CV2 (space group P-3m1, trigonal), under uniaxial strain of +2.4% in the [11-20] direction by DFT-PBEsol (remark: doubtful: the cells may differ in a second way, such as a distortion that only some of them made, so their differences needn't come from the stated change; without LO-TO splitting) → highest Γ-point phonon frequency 751 cm-1
carbon dioxide (space group R-3m, rhombohedral), 6 GPa by MACE-MPA-0+D3(BJ) (machine-learned potential) (remark: without LO-TO splitting) → highest Γ-point phonon frequency 2352 cm-1; vs measured: CO2 (alpha-CO2 (cubic), Pa-3): highest zone-centre phonon 2344 cm⁻¹ (film, 65 K, infrared transmission spectroscopy)
Ag2CdSnS4 (space group I-42m) by DFT-r2SCAN (remark: without LO-TO splitting) → highest Γ-point phonon frequency 336 cm-1
delafossite copper indium oxide, under +2.4% shear between [11-20] and [1-100] by DFT-HSE06 (remark: without LO-TO splitting) → highest Γ-point phonon frequency 676 cm-1; vs measured: unstrained CuInO2 (3-layer polytype, R-3m): highest zone-centre phonon 678 cm⁻¹ (powder, Raman)
barium titanium trisulfide (space group C2/m, monoclinic) by PET-OMAD-S (machine-learned potential) (remark: without LO-TO splitting) → highest Γ-point phonon frequency 406 cm-1; vs measured: BaTiS3 (hexagonal room-temperature phase, P63cm): highest zone-centre phonon 385 cm⁻¹ (300 K, polarized Raman)
In2O3 (space group C2/m) by DFT-r2SCAN (remark: without LO-TO splitting) → highest Γ-point phonon frequency 647 cm-1; vs measured: In2O3 (Ia-3): highest zone-centre phonon 636 cm⁻¹ (at 10 K, by Raman spectroscopy, on a single crystal)
InGaSe2 (space group P3m1, trigonal), 2 GPa by PET-MAD-S 1.6+D3(BJ) (machine-learned potential) (remark: without LO-TO splitting) → highest Γ-point phonon frequency 277 cm-1
Fr5CuO2Te (space group P4/mmm, tetragonal), -3% biaxial strain in (110), no Poisson relaxation by HISS (remark: without LO-TO splitting) → highest Γ-point phonon frequency 648 cm-1
FrPtF6 (space group R-3m, rhombohedral), +2% biaxial strain in (0001), no Poisson relaxation by DFT-HSE06 (remark: without LO-TO splitting) → highest Γ-point phonon frequency 647 cm-1
KTaAs2 (space group I-42d, tetragonal), ε_biax = +0.8% in the (001) plane by PET-OMat-S (machine-learned potential) (remark: without LO-TO splitting) → highest Γ-point phonon frequency 285 cm-1
Ni3In2Sn (space group P6/mmm, hexagonal) by DFT-PBEsol (remark: without LO-TO splitting) → highest Γ-point phonon frequency 255 cm-1
A15 Cr3Pt, 3 GPa by DFT-PBEsol (remark: without LO-TO splitting) → highest Γ-point phonon frequency 262 cm-1
Ti4ZnInN2 (space group P-6m2), -3% uniaxial strain along [1-100], other dimensions held by DFT-HSE06 (remark: without LO-TO splitting) → highest Γ-point phonon frequency 651 cm-1
Li2PbGeS3Se (space group Cm, monoclinic), ε_biax = -2% in the (010) plane by DFT-PBEsol (remark: without LO-TO splitting) → highest Γ-point phonon frequency 404 cm-1
NbPtNi4 (space group F-43m, cubic) by DFT-PBEsol (remark: without LO-TO splitting) → highest Γ-point phonon frequency 429 cm-1
Sn3GeS2Se6 (space group P3m1, trigonal), under uniaxial strain of +2.4% in the [1-100] direction by optB88-vdW (remark: without LO-TO splitting) → highest Γ-point phonon frequency 292 cm-1
cadmium selenogallate (space group P-42m, tetragonal), with the lattice vectors of MgGa2Se4 by PET-OMat-S (machine-learned potential) (remark: without LO-TO splitting) → highest Γ-point phonon frequency 258 cm-1; vs measured: unstrained CdGa2Se4 (I-4): highest zone-centre phonon 257 cm⁻¹ (single crystal, room-temperature Raman)
BaSrAsI (space group R3m, rhombohedral), ε_biax = +0.8% in the (11-20) plane by DFT-HSE06 (remark: without LO-TO splitting) → highest Γ-point phonon frequency 146 cm-1
Ta2WN3 (space group P-62c, hexagonal), with the lattice vectors of Ta2NbN3 by DFT-HSE06 (remark: without LO-TO splitting) → highest Γ-point phonon frequency 684 cm-1
kotulskite (palladium monotelluride) (space group P63/mmc, hexagonal) by DFT-HSE06 (remark: without LO-TO splitting) → highest Γ-point phonon frequency 180 cm-1
In4Sb3Bi (space group P-43m, cubic) by DFT-PBEsol (remark: without LO-TO splitting) → highest Γ-point phonon frequency 167 cm-1
HfSn3O8 (space group P-4m2) by DFT-r2SCAN (remark: without LO-TO splitting) → highest Γ-point phonon frequency 761 cm-1
bromine(I) chloride (space group Cmcm, orthorhombic), ε_biax = -1% in the (100) plane by HSE06+D3 (remark: without LO-TO splitting) → highest Γ-point phonon frequency 298 cm-1
K4SSe (space group P4/mmm) by PET-OMat-S (machine-learned potential) (remark: without LO-TO splitting) → highest Γ-point phonon frequency 159 cm-1